First-principles data

* fluorite-type copper dialuminide [No. 225]: DFT-PBEsol density of states within about 0.2 eV of the Fermi level 0.278 states/eV per atom, mean Fermi velocity 11.42 10⁵ m/s
* tetragonal Sc2CH2 [No. 119]: PET-OMAD-S (machine-learned potential) (remark: without LO-TO splitting) highest zone-center phonon frequency 1593 cm-1
* HgZnSeTe [R3m]: DFT-PBE lattice constant a 4.401 Å, lattice constant c 21.44 Å, density 6.546 g/cm³, mean distance to the nearest neighbour 2.586 Å, shortest distance from Te to its first shell of neighbours 2.686 Å, longest distance from Te to its first shell of neighbours 2.844 Å
* tetragonal ZrHfRu4Si4 [No. 123]: DFT-PBEsol formation energy -0.79 eV/atom
* Rb2LiBiCl6 [P4/mmm]: PET-MAD-S 1.6 (machine-learned potential) bulk modulus 22 GPa
* TaWSe4 [P-6m2]: PBE+D3(BJ) formation energy -0.67 eV/atom
* orthorhombic Cd2Mg2SeTe3 [No. 38], +1% uniaxial strain parallel to [001]: PET-MAD-S 1.6 (machine-learned potential) volume 32.7 Å³/atom
* hexagonal tungsten mononitride (WN) [No. 186]: vdW-DF-cx volume 11.7 Å³/atom; vs measured: WN (P-6m2): volume 10.23 Å³/atom (diffraction)